Computed values

hcp Cu (P63/mmc); r2SCAN+rVV10; cell volume per atom: 11 Å³/atom [measured: Cu (Fm-3m): volume = 11.50 Å³/atom (diffraction)]
niobium trisulfide-HP (P21/m, #11); r2SCAN+rVV10; cell volume per atom: 19 Å³/atom